Simulation summary

With r2SCAN+rVV10, we obtain for W2Sn3Se10 in C2/m, #12 a formation enthalpy of -0.34 eV/atom.
With HSE06, we obtain for Zr4Pt2NiPd in P1, #1 (P1 configuration, 67% heteroatomic pairs) (remark: doubtful: it includes the strain energy of another functional's geometry) a configurational energy (Pm ordering taken as zero) of -2.397 meV/atom.
Calculations on LaLuMn2Al6 in Fm-3m, #225 with mBEEF yield a DOS within ~0.2 eV of E_F of 0.324 states/eV per atom.
Calculations on 1T-NbS2 in P-3m1, #164 with HISS yield a computed VBM–CBM gap of 0.00 eV. Experiment gives NbS2 (2H, P63/mmc) a band gap of 0 eV (a metal, no gap).
With r²SCAN, we obtain for Fe2Li6CuAg in Cm (on the lattice of Fe2Pd6CuAg) a DOS within ~0.2 eV of E_F of 0.458 states/eV per atom, a spin polarization ratio near the Fermi energy of -39.81 % and a maximum site-projected spin moment of 2.856 μ_B.
Calculations on VZn in P4/nmm, #129 with PBEsol (remark: doubtful) yield a DOS within ~0.2 eV of E_F of 0.811 states/eV per atom and a mean Fermi speed of 2.643 10⁵ m/s.
Calculations on MgLa3O in Pm-3m (at 2 GPa) with vdW-DF2 yield a DOS within ~0.2 eV of E_F of 0.856 states/eV per atom.
With r²SCAN, we obtain for Si in Pm-3m (+0.75% biaxial strain in the (001) plane) (remark: doubtful: the k-mesh, or the interpolation on it, may be too coarse) an E_strain of 1.714 meV/atom and a mean biaxial stress (tension positive) of 2.060 GPa.
With TASK, we obtain for Ta2Ir2Al in P4/mbm, #127 a DOS within ~0.2 eV of E_F of 0.437 states/eV per atom.
With HSE12s, we obtain for Al5NPAs3 in R3m (at 3 GPa) a computed smallest valence-to-conduction band gap at the same k-point of 0.649 eV.
With HSE06+D3, we obtain for HfS3 in P21/m a computed smallest valence-to-conduction band gap at the same k-point of 1.985 eV. In the lab, HfS3 (monoclinic ZrSe3-type, P21/m) shows a smallest direct gap of 2.3 eV (nanostructure, UV-vis-NIR absorption).
With GFN1-xTB (tight binding), we obtain for Pt in Fm-3m (-1.2% uniaxial strain along [001]) an E_strain of 0.000 meV/atom and a uniaxial stress (tension positive) of 0.061 GPa.
Calculations on Sr2PbS3 in Immm, #71 with WC yield an electron effective mass m* of 0.23 m₀.
Calculations on W2Ru7Ir in P3m1, #156 with SevenNet-0 (machine-learned potential) yield a formation enthalpy of 0.06 eV/atom.
With PBEsol, we obtain for FeRuPt4Ni4 in P4mm (+0.75% biaxial strain in the (110) plane) a DOS within ~0.2 eV of E_F of 1.379 states/eV per atom, a spin polarization ratio near the Fermi energy of -37.82 %, a maximum site-projected spin moment of 2.812 μ_B, an E_strain of 1.463 meV/atom and a mean biaxial stress (tension positive) of 2.458 GPa.
Calculations on Ba3Ni in Cmmm, #65 with HSE06 yield a formation enthalpy of 0.04 eV/atom.